When CsFrKNbO₄ (#82) is calculated with hybrid DFT (HSE06), the enthalpy of formation is -2.19 eV/atom.
We ran PET-OMat-S (machine-learned potential) on a (1 0 0)-oriented surface of CaCo₂P₂ (#139) (t_film = 5.7 Å) and found that its E_surf is 1.24 J/m^2.
We ran optPBE-vdW on a (1 0 0)-oriented surface of Ag₂In (#62) (t_film = 11.9 Å) and found that its vacuum work function is 4.43 eV.
When WMo3Se7Te (Pm) is calculated with HSEsol, the theoretical maximum gap around the Fermi energy is 1.246 eV and the theoretical E_gap (HOMO-LUMO) is 1.246 eV.
When MgMoO4 (C2/m) is measured, the band gap is 4.97 eV (single crystal, optical absorption edge). We ran r2SCAN0 on beta-MgMoO4 (C2/m) and found that its theoretical maximum gap around the Fermi energy is 6.461 eV and its theoretical E_gap (HOMO-LUMO) is 6.461 eV.
We ran HSEsol on the (11-20) surface of SrMg2F6 (P-31m) (7.9 Å film) and found that its valence band maximum below the vacuum level is 9.94 eV.
We ran PET-OMat-S (machine-learned potential) on a neutral Co-on-Ir antisite defect (Co(Ir)) in CoIrSc₂ (#225) (32-atom cell, chemical potentials of the pure elements) and found that its E_form is 1.50 eV.
When a (0 0 1)-oriented surface of CoPt₂ (#63) (t_film = 3.8 Å) is calculated with optPBE-vdW, the vacuum work function is 5.61 eV.